DFT results

At the GW (G₀W₀@PBEsol) level, Ga2PAs (P3m1) (+4.5% shear strain between [11-20] and [1-100]) shows a calculated energy gap of 1.26 eV. In experiments on unstrained Ga2PAs (alloy, F-43m), the band gap is 2.0 eV (300 K).
At the GGA-PBEsol level, Zr3Ge3N8 (Imm2) shows a calculated energy gap of 0.63 eV.
According to HSE06@PBE, Zr3N4 (I-43d) has a calculated energy gap of 2.73 eV. As measured, Zr3N4 (cubic (c-Zr3N4), I-43d) has a band gap of 1.6 eV.
At the PBE+D4 level, ordered Na0.5Li0.5C (Imm2) (biaxially strained by +3% in the (010) plane, cell otherwise fixed) shows a calculated energy gap of 3.67 eV.
At the PBE+D3 level, demicheleite-(I) (BiSI) (Pnma) shows a calculated energy gap of 1.73 eV. As measured, it has a band gap of 1.5 eV (powder, room-temperature diffuse reflectance).
At the GW (G₀W₀@PBE) level, AlN (F-43m) shows a calculated energy gap of 4.74 eV. In the lab, AlN (F-43m) shows a band gap of 5.4 eV (zincblende, 0 K).
At the r²SCAN level, Ru2IrNi (Pmm2) (+1.5% uniaxial strain along [100]) shows a calculated energy gap of 0.00 eV.
At the PBE0 level, ordered AlAs0.5Sb0.5 (R3m) shows a calculated energy gap of 1.75 eV.